Simulation summary

Crystal, Space group, System, Functional, Remark, Result, expt.
rhombohedral AuGaSSe, R3m, using the AuSbSSe cell parameters, PBE+D3(BJ), -, density of states within about 0.2 eV of the Fermi level 0.372 states/eV per atom; mean Fermi velocity 4.451 10⁵ m/s, -
trigonal HfSTe, P3m1, -, PBE+D3(BJ), -, "density of states within about 0.2 eV of the Fermi level 0.227 states/eV per atom; mean Fermi velocity 3.901 10⁵ m/s; Drude plasma energy (mean over directions) 1.963 eV; Drude plasma energy (in the basal plane) 2.359 eV; resistivity times mean free path, ρλ (mean over directions) 55.24 10⁻¹⁶ Ω m²; resistivity times mean free path, ρλ (in the basal plane) 39.54 10⁻¹⁶ Ω m²", -
trigonal Ge₂SbGaTe₅, P3m1, -, LDA, -, density of states within about 0.2 eV of the Fermi level 0.289 states/eV per atom, -
rock-salt AgF, -, under biaxial strain of +0.5% in the (110) plane, AM05, doubtful, density of states within about 0.2 eV of the Fermi level 0.192 states/eV per atom, -
monoclinic FeCoPt₂B₄, Pm, -, r2SCAN, -, density of states within about 0.2 eV of the Fermi level 0.211 states/eV per atom, -
Ti4MoN5, C2/m, -, SCAN, -, density of states within about 0.2 eV of the Fermi level 0.351 states/eV per atom, -
RuPt, P-6m2, -3% biaxial strain in the (11-20) plane, PBEsol, -, "density of states within about 0.2 eV of the Fermi level 1.246 states/eV per atom; mean Fermi velocity 3.796 10⁵ m/s; energy relative to the unstrained cell 35.68 meV/atom; mean in-plane stress, positive in tension -12.32 GPa", -
cubic KLaTiNbO₆, F4̄3m, -, PBEsol, -, density of states within about 0.2 eV of the Fermi level 0.211 states/eV per atom, -
double perovskite Ba₂CoWO₆, -, -, PBE, -, density of states within about 0.2 eV of the Fermi level 0.463 states/eV per atom; spin polarisation near the Fermi level -99.99 %; largest spin moment on one atom 2.567 μB, "ordered moment 2 μB (for Co, at 2 K, by neutron diffraction, on a powder)"
orthorhombic ordered Ba₀.₅Ca₀.₅RuO₃, Imm2, -, LDA, -, density of states within about 0.2 eV of the Fermi level 0.855 states/eV per atom; spin polarisation near the Fermi level 10.02 %; largest spin moment on one atom 0.291 μB, -
orthorhombic CrMnS₂, Imm2, -, LDA, -, density of states within about 0.2 eV of the Fermi level 0.860 states/eV per atom; spin polarisation near the Fermi level -6.38 %; largest spin moment on one atom 3.438 μB, -
Ni2GeSi, Pmn21, -2% uniaxial strain along [100], PBE, -, "density of states within about 0.2 eV of the Fermi level 0.288 states/eV per atom; energy relative to the unstrained cell 1.425 meV/atom; uniaxial stress, positive in tension -1.222 GPa", -